First-principles data

According to r²SCAN+rVV10, In(TeO3)F (P21/c) has an enthalpy of formation of -1.8 eV/atom.
According to GGA-PBE, Na5HoTe4 (I41/amd) (remark: 4f moments left out) has a total magnetic moment per atom of 0.0 μ_B/atom.
According to r²SCAN+rVV10, NaN3 (C2/m) has a total magnetic moment per atom of 0.0 μ_B/atom.
According to r²SCAN, BaMn2Sb2 (I4/mmm) has a volume per atom of 28 A^3/atom.
At the r²SCAN level, La2SbI2 (P-3m1) shows a calculated electronic band gap of 0.0 eV.
According to r²SCAN, double perovskite Cs2AgInF6 has a volumetric mass density of 5.39 g/cc, an energy above the convex hull of competing phases of -56 meV per atom and a cohesion energy of 3.83 eV/atom.
According to r²SCAN, CaBe2N2 (I4/mmm) has a volume per atom of 9 A^3/atom. In experiments on CaBe2N2 (I4/mcm), the volume is 10.64 Å³/atom (diffraction).
At the r²SCAN level, Th6FeGe3 (Immm) shows a volumetric mass density of 10.50 g/cc, an energy above the convex hull of competing phases of 96 meV per atom, a cohesion energy of 5.67 eV/atom and an electronic density of states at the Fermi level N(EF) of 0.89 per eV per atom.
At the r²SCAN level, Gd4Ga2O (I4/mmm) shows a total magnetic moment per atom of 0.0 μ_B/atom.
According to r²SCAN+rVV10, Tl3WO3F3 (P21) has a K0 of 40 GPa.
At the HSE level, In(OH)2F·H2O (Pc) shows a calculated electronic band gap of 5.3 eV.
At the r²SCAN level, Li2MoO4 (C2/c) shows a volume per atom of 10 A^3/atom. In experiments on Li2MoO4 (R-3), the volume is 13.49 Å³/atom (150 K, diffraction).